MACE-MPA-0 (machine-learned potential) predicts that KZn4AsO3 (P-6m2, No. 187) has a Hill shear modulus of 25.19 GPa, a modulus of elasticity (Hill average) of 66.29 GPa, an elastic tensor component C11 of 128.9 GPa, an elastic tensor component C12 of 61.17 GPa, an elastic tensor component C13 of 26.67 GPa and an elastic tensor component C33 of 80.58 GPa.
rev-vdW-DF2 predicts that CdI2-type stannic selenide has a Hill shear modulus of 18.10 GPa, a modulus of elasticity (Hill average) of 45.73 GPa, an elastic tensor component C11 of 97.77 GPa, an elastic tensor component C12 of 27.52 GPa and an elastic tensor component C13 of 17.09 GPa.
GGA-PBEsol predicts that rhombohedral neodymium oxide fluoride (R-3m, No. 166) (biaxial ε∥ = -1.5%, (0001) plane) has a lattice constant a of 3.852 angstrom, a lattice parameter c of 19.77 angstrom, a crystallographic density Dx of 7.029 g/cm³, a mean nearest-neighbour (NN) spacing of 2.365 angstrom, a minimum first-shell coordination distance d_min of O of 2.313 angstrom and a longest O bond length in the first coordination shell of 2.336 angstrom. Experiment gives unstrained NdOF (R-3m) a = 3.95, c = 19.628 Å (diffraction). Experiment gives unstrained NdOF (phase not stated) a density of 6.69 g/cm³.
GLLB-SC gives CdZn2Se3 (P3m1, No. 156) (+0.5% strain applied along the [11-20] axis) a directionally averaged hole effective mass (harmonic mean) of 0.350 m₀.
DFT-LDA gives Sc3YN (Pm-3m, No. 221) a lowest zone-center optical phonon frequency (negative if imaginary) of 168.1 cm^-1.
r²SCAN gives LaPb3 (Pm-3m) a heat of formation of -0.55 eV atom⁻¹. Experimentally, it has a formation enthalpy of -49.18 kcal/mol (AuCu3 type, 298 K, DTA).
GGA-PBEsol predicts that CaZnSeTe (R3m) has an atomic volume of 31.4 Å³ per atom.
GGA-PBE gives CuAu (P4/mmm, No. 123) (lattice fixed to that of CuIn) (remark: without LO-TO splitting) an ω_max(Γ) of 101 cm^-1.
GGA-PBEsol predicts that wurtzite aluminium arsenide has an atomic volume of 22.8 Å³ per atom. Measurements on AlAs (F-43m) find a volume of 22.67 Å³/atom (diffraction).
r2SCAN+rVV10 predicts that a sheet of ordered SnS1.5Se0.5 (remark: doubtful) has a VBM depth below vacuum of 6.62 eV.
DFT-LDA gives 2H-gallium(III) antimonide (remark: without LO-TO splitting) an ω_max(Γ) of 230 cm^-1. Experimentally, GaSb (F-43m) has a highest zone-centre phonon of 226 cm⁻¹ (by Raman scattering, on a bulk sample).
PBE0@PBE gives Hf3GeO8 (C2/m, No. 12) a theoretical electronic band gap of 4.95 eV.
GGA-PBE gives Hf2NbCr2C5 (R3m, No. 160) (in the ferromagnetic phase) a heat of formation of -0.43 eV atom⁻¹.
r²SCAN predicts that CrN (P63/mmc) (on the lattice of MoN) has a density of states within about 0.2 eV of the Fermi energy of 0.181 states/eV per atom, a Fermi velocity averaged over the Fermi surface of 2.062 10⁵ m/s, a near-EF spin polarization of 79.60 % and a highest spin moment of any atom of 3.047 μ_B. As measured, unstrained CrN (phase not stated) has an ordered moment of 2.36 μB (for Cr, 4.2 K, low-temperature distorted phase, neutron diffraction).
LAK predicts that a sheet of ordered Zr0.5Ti0.5SnSe4 has a VBM depth below vacuum of 6.18 eV.
DFT-LDA predicts that InAlO3 (P63/mmc, No. 194) has a directionally averaged hole effective mass (harmonic mean) of 1.448 m₀.
GGA-PBE gives WMn (Cmmm, No. 65) a lattice constant a of 3.138 angstrom, a b lattice parameter of 4.317 angstrom, a lattice parameter c of 4.106 angstrom, a crystallographic density Dx of 14.26 g/cm³, a mean nearest-neighbour (NN) spacing of 2.584 angstrom and a minimum first-shell coordination distance d_min of Mn of 2.584 angstrom.
PET-OMat-S (machine-learned potential) predicts that ordered Hg0.5Zn0.5Te (P-4m2, No. 115) (biaxial ε∥ = -1.5%, (110) plane) has a strain energy of 2.140 meV/atom and a mean biaxial stress (tension positive) of -0.707 GPa.
HSE gives PbCaTiSnO6 (F-43m, No. 216) a theoretical electronic band gap of 4.68 eV.
SCAN gives TiSiO4 (titanium orthosilicate) (P2, No. 3) (+0.75% strain applied along the [010] axis) a theoretical electronic band gap of 4.47 eV.
PET-OMat-S (machine-learned potential) predicts that PbSiGe6 (Amm2, No. 38) (-0.8% strain applied along the [010] axis) has a strain energy of 0.419 meV/atom and an applied uniaxial stress (σ > 0 for tension) of -0.670 GPa.
rev-vdW-DF2 predicts that MgSnO3 (magnesium metastannate) (R3m, No. 160) (biaxial ε∥ = +1%, (0001) plane) has a lattice constant a of 3.300 angstrom, a lattice parameter c of 22.36 angstrom, a crystallographic density Dx of 4.511 g/cm³, a mean nearest-neighbour (NN) spacing of 2.046 angstrom, a minimum first-shell coordination distance d_min of O of 1.906 angstrom and a longest O bond length in the first coordination shell of 2.147 angstrom.
GGA-PBE predicts that LaLuAl2O6 (Imm2, No. 44) has a theoretical minimum direct band gap of 4.497 eV.
PBE+D3(BJ) gives CuBiPCl (P3m1, No. 156) an atomic volume of 21.1 Å³ per atom.